Computed values

Q: What does DFT-PBE give for an atomically thin sheet of Ag1 I4 In1 (P2/m, #10) (1 monolayer)?
A: The EA is 4.80 eV.

Task: estimate the HSE06@PBE result for a (110) slab of ordered Si1.5Ge0.5C (C2221, #20) (9.1 Å slab).
Answer: calculated minimum vertical band gap 1.363 eV

Task: estimate the SevenNet-0 (machine-learned potential) result for the Ge_{Si}[0] defect in ordered Sn0.25Ge0.625Si0.125 (P3m1, #156) (32 atoms per supercell, pure elements as reference).
Answer: defect formation energy -0.15 eV

Task: estimate the GFN1-xTB (tight binding) result for SiSn (P63mc).
Answer: cell volume per atom 27.5 A^3/atom

Q: What does DFT-PBEsol give for a (10-10) slab of L11 NiCu (R-3m, #166) (5.7 Å slab)?
A: The DOS near EF (about ±0.2 eV) is 1.112 states/eV per atom and the max. atomic spin moment ms is 0.618 μ_B.

Task: estimate the DFT-r2SCAN result for La1 O8 Sc1 Ta2 (Cm, #8) (remark: doubtful: it includes the strain energy of another functional's geometry).
Answer: ΔE_mix vs. Cmc21 LaTaO4 and Cmc21 ScTaO4 15.42 meV/atom

Q: What does DFT-PBEsol give for MgZnAl4O8 (F-43m)?
A: The effective mass of electrons is 0.36 m₀.

Task: estimate the WC result for ordered SnSi0.5Ge2.5Pb (C2, #5) (remark: doubtful: it includes the strain energy of another functional's geometry).
Answer: ΔE_mix vs. C2 Sn2Si3Ge5 and C2 Sn2Pb3Ge5 8.387 meV/atom

Q: What does optB88-vdW give for As substituting for Se (site 1 of 4) in WMoS2Se2 (P3m1) (1 in 16)?
A: The calculated largest Eg near the Fermi energy is 0.504 eV and the calculated occupied-unoccupied gap is 0.000 eV.
When WMoS2Se2 (alloy, P63/mmc) is measured, the optical gap is 1.74 eV (nanostructure, UV-Vis absorbance).

Q: What does PBE+D3(BJ) give for the V_{Ta}[0] defect in S4 Ta1 W1 (P-3m1, #164) (48-atom supercell)?
A: The DOS near EF (about ±0.4 eV) is 0.298 states/eV per atom.

Task: estimate the DFT-PBEsol result for the (11-20) surface of Cu2InAlO4 (R-3m) (7.7 Å film).
Answer: average nearest-neighbor distance ⟨dNN⟩ 1.872 Å, film thickness measured between the outermost atomic centers 6.594 Å and smallest interatomic separation 1.799 Å

Task: estimate the DFT-PBEsol result for In2 N6 Sc3 Y1 (Pmm2, #25).
Answer: E_f -1.26 eV atom⁻¹

Q: What does rev-vdW-DF2 give for an atomically thin sheet of Br1 Ge1 I1 (P3m1, #156) (thickness of 2 layers) (remark: doubtful)?
A: The EA is 3.87 eV.

Q: What does DFT-r2SCAN give for the Zn_{Au} defect in Au1 Si3 Sr1 (I4mm, #107) (sublattice concentration 1/5)?
A: The lattice parameter a is 4.433 Å, the cell parameter along the c axis is 9.863 Å, the average distance from the dopant site to its 5 nearest neighbors is 2.525 Å and the relative change in volume per atom is -0.257 %.

Task: estimate the DFT-PBE result for the V_{Cd}[0] defect (site 3 of 3) in ordered Cd0.5Zn0.5S (Pm, #6) (24-atom supercell) (remark: doubtful: the moment doesn't fit the electron count, so bands are partly filled on this k-mesh).
Answer: total magnetic moment per cell 1.083 μ_B and max. atomic spin moment ms 0.151 μ_B

Task: estimate the DFT-PBEsol result for Ge1 N8 Si4 Zr1 (F-43m, #216).
Answer: cell volume per atom 9.4 A^3/atom